1. CaCu5-type LaNi5, under biaxial strain of +3% in the (11-20) plane: PET-OMat-S (machine-learned potential) volume per atom 14.7 Å³ per atom; vs measured: unstrained LaNi5 (P6/mmm): volume 14.42 Å³/atom (diffraction)
2. Zn5HgS6 [P3m1, no. 156]: DFT (LDA) directional harmonic mean hole mass ⟨1/m_h*⟩⁻¹ 0.488 m0
3. HfSiC2 [P6_3mc, no. 186], lattice fixed to that of TiSiC2: DFT-PBEsol (remark: doubtful) direction-averaged optical dielectric constant 12.96, n_∞ (orientational average) 3.599
4. Cd2PbZnO4 [Amm2, no. 38], at 6 GPa: r2SCAN+rVV10 D(E) averaged from about 0.2 eV below to about 0.2 eV above E_F 0.095 states/eV per atom
5. CuGaO2 [R3m, no. 160]: PW91 volume per atom 12.6 Å³ per atom; vs measured: CuGaO2 (R-3m): volume 11.32 Å³/atom (diffraction)
6. w-AlN: DFT-PBEsol (remark: without LO-TO splitting) ω_max(Γ) 716 1/cm; vs measured: AlN (F-43m): highest zone-centre phonon 646 cm⁻¹ (film, infrared spectroscopic ellipsometry)
7. NaSnP [P63mc], +2% biaxial strain in the (10-10) plane: RPBE volume per atom 28.5 Å³ per atom
8. Ge4SiC3 [P3m1, no. 156]: DFT-PBEsol D(E) averaged from about 0.2 eV below to about 0.2 eV above E_F 0.173 states/eV per atom